Calculated properties

CoFeTiSi (space group P4₂22) by r2SCAN => density of states N(E) averaged over approximately EF ± 0.4 eV 0.391 states/eV per atom, spin polarization near the Fermi level 71.75 %, maximum site-projected spin moment 0.791 μ_B
SnO (tin monoxide) (space group Pmn2₁), (100) biaxial strain, ε = -0.5% by CHGNet 0.3.0+D3(BJ) (machine-learned potential) => V/N 18.5 Å³/atom [experiment: unstrained SnO (P4/nmm): volume = 17.48 Å³/atom (diffraction)]